Simulation summary

| Crystal | Symmetry | System | Theory | Remark | Calculated band gap [eV] | experiment |
|---|---|---|---|---|---|---|
| CrO3 | Ama2 | +1.5% uniaxial strain along [001] | GGA-PBEsol | - | 2.0 | unstrained CrO3 (Ama2): optical gap 2.0 eV |
| BaSnF4 (barium tetrafluorostannate) | P4/nmm, No. 129 | (001)-plane biaxial strain: -1.6% | HSE06 hybrid DFT | - | 4.5 | - |
| MoS2 (molybdenum disulphide) | P21/m, No. 11 | - | r2SCAN+D3(BJ) | - | 0.0 | - |
| TiZr2MoB8 | Pmmm | - | GGA-PBEsol | - | 0.0 | - |
| TiHf3SSe7 | - | two-dimensional crystal | BLYP | doubtful: the gap is so narrow that the bands may be crossed or inverted | 0.1 | - |
| Sc3Si6N11 | P4bm, No. 100 | using the Y3Si6N11 cell parameters | GGA-PBEsol | - | 2.4 | - |
| C54 titanium disilicide | Fddd, No. 70 | ε_biax = +3% in the (010) plane, all other strains zero | optB86b-vdW | - | 0.0 | unstrained TiSi2 (Fddd): band gap 0 eV (a metal, no gap) |
| pyrite-type platinum diphosphide | - | (001)-plane biaxial strain: +3% | HSE06@PBE | doubtful: the step to a band edge, which was taken from another method's bands, may not hold here | 1.4 | - |
| Zn2SiO4 (zinc silicate) | I-42d, No. 122 | - | GGA-PBEsol | - | 2.7 | Zn2SiO4 (willemite, R-3): band gap 5.4 eV |
| scheelite-type rubidium pertechnetate | I41/a, No. 88 | - | GGA-PBEsol | - | 3.6 | - |
| Li8PbO6 (octalithium plumbate) | R-3, No. 148 | - | DFT-LDA | - | 2.5 | - |
| ZnBeO2 | C2/m, No. 12 | - | HSE06@PBE | - | 4.0 | - |